{"compound": "IrPt4", "space_group": "I4/m", "method": "WC", "density of states N(E) averaged over approximately E_F ± 0.2 eV [states/eV per atom]": 1.558}
{"compound": "LiRh2Ga", "space_group": "Fm-3m", "method": "DFT (PBEsol)", "V/N [Å^3/atom]": 13}
{"compound": "VGa2F4", "space_group": "I4/mmm", "method": "MACE-MPA-0 (machine-learned potential)", "remark": "without LO-TO splitting", "maximum zone-center phonon frequency (no LO-TO splitting) [cm⁻¹]": 493}
{"compound": "ScGa2N3", "space_group": "Immm", "system": "at the lattice parameters of ScIn2N3", "method": "DFT (PBEsol)", "calculated lowest direct bandgap [eV]": 0.371}
{"compound": "IrGe", "space_group": "P4/nmm", "measured": "IrGe (Pnma): formation enthalpy = -66.2 kJ/mol (by direct synthesis calorimetry)", "method": "DFT (r2SCAN)", "formation energy [eV atom⁻¹]": 0.0}
{"compound": "Co3Ni", "space_group": "Pm-3m", "system": "at 4.5 GPa", "method": "DFT (r2SCAN)", "density of states N(E) averaged over approximately E_F ± 0.2 eV [states/eV per atom]": 0.757, "mean Fermi velocity ⟨v_F⟩ [10⁵ m/s]": 3.757, "spin polarization near the Fermi level [%]": -67.86, "largest atomic spin magnetic moment [μ_B]": 1.952}
{"compound": "BSi2As", "space_group": "I-42d", "system": "(001) in-plane biaxial strain of +0.75%", "method": "DFT (PBEsol)", "remark": "without LO-TO splitting", "maximum zone-center phonon frequency (no LO-TO splitting) [cm⁻¹]": 734}
{"compound": "Ba2AlTaO6", "space_group": "Fm-3m", "system": "external pressure of 8 GPa", "method": "DFT (PBEsol)", "lowest zone-center optical phonon frequency (negative if imaginary) [cm⁻¹]": 144.8, "average electronic part of the relative permittivity": 4.743, "n_∞ (orientational average)": 2.178, "optical anisotropy Δn (n_e − n_o)": 0.000}